Calculated properties

| compound | symmetry | system | observed | functional | remark | result |
|---|---|---|---|---|---|---|
| ordered Mg0.5Zn0.5WO4 | P2, no. 3 | -1.2% strain applied along the [001] axis | - | DFT-PBEsol | - | V/N 10.9 Å³ per atom |
| Ba2CuO2Cl | R-3m | - | - | HSEsol | - | calculated bandgap 3.87 eV |
| Co2Pt3PdNi2 | Pmm2 | -2% biaxial strain in the (100) plane | - | DFT-PBE | - | magnetic moment per atom 0.83 μ_B/atom |
| In2NSb | Cm, no. 8 | - | - | DFT-r2SCAN | - | DOS near EF (about ±0.2 eV) 0.154 states/eV per atom |
| SrPbZr2O6 | P4/mmm | on the lattice of SrCaZr2O6 | - | DFT-r2SCAN | doubtful | directional harmonic mean hole mass ⟨1/mh*⟩⁻¹ 1.485 m_e |
| α-cobalt(II) sulfate | - | P = 3 GPa | - | PET-OMat-S (machine-learned potential) | without LO-TO splitting | highest Γ-point phonon frequency 1166 cm⁻¹ |
| RuCuGa6 | P-6m2, no. 187 | - | - | PET-OMat-S (machine-learned potential) | - | heat of formation -0.05 eV atom⁻¹ |
| Fe5B2Si | I4/mcm, no. 140 | - | - | DFT-PBE | - | V/N 9.9 Å³ per atom |
| ordered Si0.5Ge2.5N4 | Cc, no. 9 | - | - | DFT-r2SCAN | - | electron effective mass 0.30 m_e |
| CoNiO2 | P2/m, no. 10 | +2.4% biaxial strain parallel to (001), zero out-of-plane strain | - | SevenNet-l3i5 (machine-learned potential) | doubtful: it relaxed to a cell whose proportions differ from the given one's by over 8% | E_strain 10.95 meV atom⁻¹; ⟨σ∥⟩ (tension positive) 7.032 GPa |
| Pb2HfSnO6 | P4/mmm, no. 123 | - | - | PBE0@PBE | - | calculated bandgap 4.32 eV |
| AsPSe3 | C2/m | - | - | r2SCAN+rVV10 | without LO-TO splitting | highest Γ-point phonon frequency 353 cm⁻¹ |
| GaAlO3 | R-3c, no. 167 | - | GaAlO3 (alloy, R-3c): band gap = 6.45 eV (film, XPS energy-loss onset) | DFT-PBEsol | - | calculated direct gap Eg,dir 2.775 eV |
| Sr2HfPbO6 | I4/m, no. 87 | - | - | WC | - | electron effective mass 0.40 m_e |
| PdIrGe | P4/nmm | - | - | DFT-PBE | - | heat of formation -0.24 eV atom⁻¹ |
| BC2N | P2221, no. 17 | -2.4% biaxial strain parallel to (010), zero out-of-plane strain | - | DFT-r2SCAN | - | average high-frequency dielectric constant 5.415 |
| NiHfF6 | Fm-3m, no. 225 | - | - | DFT-PBE | - | lattice parameter a 8.051 angstrom; density ρ 4.469 g/cm3; mean NN distance 2.009 angstrom |
| Zn2AsI | R3m, no. 160 | - | - | DFT (LDA) | - | bulk elastic modulus 40 GPa |
| alpha-cristobalite silicon dioxide | - | - | shear modulus = 39.1 GPa (Hill average of Brillouin-scattering elastic constants), Young's modulus = 65 GPa (low cristobalite, 296 K), C11 = 59.4 GPa (Brillouin scattering), C12 = 3.8 GPa (Brillouin scattering), C13 = -4.4 GPa (single crystal, Brillouin scattering) | r2SCAN+SOC | - | Hill-averaged shear modulus GH 42.45 GPa; polycrystalline Young's modulus (Hill) 64.63 GPa; C11 57.23 GPa; C12 4.70 GPa; C13 -9.10 GPa |
| Ga3Al4As7 | R3m, no. 160 | ordered, space group R3m, 43% unlike pairs | - | WC | doubtful: it includes the strain energy of another functional's geometry | total energy with respect to the R3m configuration with 29% unlike-atom pairs 0.915 meV atom⁻¹ |
| ferrous bromide | P42/mnm, no. 136 | - | FeBr2 (P-3m1): ordered moment = 4.2 μB (for Fe, 4.2 K) | WC | not the ground state | DOS near EF (about ±0.2 eV) 1.408 states/eV per atom; near-EF spin polarization -100 %; largest local spin magnetic moment μ_spin 3.338 μ_B |
| Ti9Co2P4 | P4/mbm | - | - | DFT-PBE | - | V/N 14.5 Å³ per atom |
| normal spinel magnesium gallate | - | -3% biaxial strain parallel to (001), zero out-of-plane strain | - | DFT-PBE | - | calculated bandgap 3.31 eV |
| ReSeTe | - | sheet | - | DFT-PBEsol | - | mean NN distance 2.541 angstrom; out-of-plane distance between the outermost atoms 3.503 angstrom; lattice parameter a 3.622 angstrom; unit cell dimension b 5.886 angstrom; average of the 6 shortest interatomic distances from the Re site 2.587 angstrom |